Calculated properties

AlB2-type NbB₂ / hybrid DFT (HSE06) / stiffness matrix element C13: 206.4 GPa / stiffness matrix element C33: 465.8 GPa / stiffness matrix element C44: 235.2 GPa / Poisson's ratio νH in the Hill approximation: 0.214 / speed of sound (longitudinal, polycrystalline): 9.297 km/s / transverse wave speed cT in a polycrystalline solid: 5.606 km/s
NiAs-type AuSn, +1% biaxial strain parallel to (0001) / MVS / density of states N(E) averaged over approximately EF ± 0.2 eV: 0.320 states/eV per atom / average electron speed at the Fermi level: 12.25 10⁵ m/s
tetragonal OCl₂ (I4₁/amd), 1 GPa / r2SCAN+D3(BJ) (remark: doubtful) / directionally averaged hole effective mass (harmonic mean): 1.895 m₀
monoclinic CdHg₄Se₃Te₂ (Cm) / Stillinger-Weber (force field) / cell volume per atom: 30.3 Å^3/atom
cubic Bi₂Ir₂O₇ (Fd-3m), uniaxial strain ε = +1.6% along [111] / DFT-PBEsol / theoretical VBM–CBM gap: 0.00 eV; vs observed: unstrained Bi2Ir2O7 (Fd-3m): band gap 0 eV (a metal, no gap)
orthorhombic Ag₂Zn₅Al (Pbam) / r2SCAN-L / density of states N(E) averaged over approximately EF ± 0.4 eV: 0.315 states/eV per atom
MnRh2S4 (Fd-3m) / LDA (VWN) / magnetization M: 0.00 Bohr magnetons per atom
rhombohedral KNdO₂ (R-3m) / MS-PBEl / density of states N(E) averaged over approximately EF ± 0.2 eV: 0.799 states/eV per atom / average electron speed at the Fermi level: 1.071 10⁵ m/s / spin polarisation in the vicinity of the Fermi level: 100 % / largest single-site spin moment (m_max): 2.738 μ_B
orthorhombic Cs₂BaTe₂ (Ibam) / hybrid DFT (HSE06) / electron band mass: 0.33 m₀
rhombohedral Be₂Zn₃S₅ (R3m), uniaxial strain ε = +2.4% along [0001] / hybrid DFT (HSE06) / cell volume per atom: 17.9 Å^3/atom
ZrTi6C2N5 (Cm), -1% uniaxial strain along [010] / DFT (r2SCAN) / a: 9.704 Å / length of lattice vector b: 4.272 Å / c lattice constant: 6.880 Å / density: 5.559 g/cm³ / avg. NN distance rNN: 2.105 Å / shortest Ti–neighbor distance in the first coordination shell: 2.069 Å
monoclinic RbKAuAs (P2₁/m) / MS2 / theoretical VBM–CBM gap: 1.14 eV